formula & space group & case & theory & result & lab value \\
\hline
Nb$_{2}$Ni$_{3}$Si Laves phase(11$\bar{2}$3) slab & - & - & r²SCAN & surface energy 2.68 J/m2 & - \\
SmMoO$_{4}$F & P2$_{1}$/c, monoclinic & - & HSE06 & density 5.28 g/cm³ & - \\
GaSiS & R-3m & (0001) surface & r²SCAN & ionization energy 5.62 eV & - \\
CaLa2Sb2 & I4/mmm & - & r²SCAN+rVV10 & volume 33.2 Å³/atom & - \\
Fe$_{4}$AlGe(010) slab & C2/m, monoclinic & - & r²SCAN & surface energy 1.90 J/m2 & - \\
BaSiTeO$_{6}$ & P312, trigonal & - & r²SCAN+rVV10 & formation energy -2.36 eV/atom & - \\
SnGe$_{26}$Te$_{27}$ & Fm$\bar{3}$m, cubic & - & HSEsol & net magnetic moment 0.00 μB/atom & - \\
Sr2Ta5O9 & P4/mmm & - & r²SCAN & density 9.86 g/cm³; energy above competing phases 48 meV/atom; cohesive energy 7.12 eV/atom; states at Fermi level 0.13 per eV per atom & - \\
Bi$_{11}$GaF$_{36}$ & C2, monoclinic & spin-paired calculation & r²SCAN0 & volume 12.8 Å³/atom & - \\
ordered Mg$_{0.2}$Cd$_{0.8}$S & I$\bar{4}$m2, tetragonal & - & r²SCAN+rVV10 & formation energy -0.95 eV/atom & - \\
BiPd$_{2}$SbS$_{2}$ & P2$_{1}$, monoclinic & - & r²SCAN+rVV10 & volume 20.5 Å³/atom & - \\
HfGa$_{8}$C$_{7}$ & R$\bar{3}$m, rhombohedral & - & r²SCAN & volume 12.3 Å³/atom & - \\
HgSb$_{2}$ & P$\bar{3}$m1, trigonal & interstitial F (F$_\text{i}$) & r²SCAN+rVV10 & binding energy of one added F atom 2.20 eV; volume that one added F atom takes up 27.9 Å³; change of the cell's net moment with one F atom added 0.00 μB & - \\
calcium scandate & Pnma, orthorhombic & - & an estimate of Ce³⁺'s light (r²SCAN+U ΔSCF and a learned potential's force constants, scaled to measurement) & estimated energy of Ce³⁺'s 5d-4f emission 2.26 eV & - \\
15R-ZnS & R3m & - & r²SCAN & volume 19.6 Å³/atom & volume 19.85 Å³/atom (15-layer polytype, diffraction) \\
Hf$_{5}$Sn$_{2}$(11$\bar{2}$0) slab & P$\bar{3}$m1, trigonal & - & r²SCAN & work function 4.22 eV & - \\
Ta$_{2}$V$_{3}$Mn & P6$_{3}$/mmc, hexagonal & - & r²SCAN & shear modulus 95 GPa; Young's modulus 251 GPa & - \\
ilmenite-type zinc metagermanate & R$\bar{3}$, rhombohedral & - & optB86b-vdW & volume 10.1 Å³/atom & - \\
PaAs & Fm-3m & - & r²SCAN+rVV10 & shear modulus 64 GPa; Young's modulus 165 GPa & - \\
HgTl$_{2}$O & R3m, rhombohedral & - & r²SCAN, over all directions & mean electron effective mass 0.18 m_e & - \\
LiCaBi & Pnma, orthorhombic & - & r²SCAN & density 5.44 g/cm³; energy above competing phases -79 meV/atom; cohesive energy 2.95 eV/atom & - \\
Ti$_{2}$CCl$_{2}$ MXene & - & - & r²SCAN & formation energy -1.60 eV/atom & - \\
BaGa$_{2}$SiSe$_{6}$ & P1, triclinic & - & DD-RSH-CAM with spin-orbit coupling & theoretical band gap 3.51 eV & BaGa2SiSe6 (trigonal, R3): band gap 2.88 eV \\
VRh$_{2}$Be(110) slab & Fm$\bar{3}$m, cubic & - & r²SCAN & adsorption energy of C by r2SCAN 1.705 eV; adsorption energy of CH3 by r2SCAN 0.02 eV; adsorption energy of C less that of CH3 by r2SCAN 1.68 eV & - \\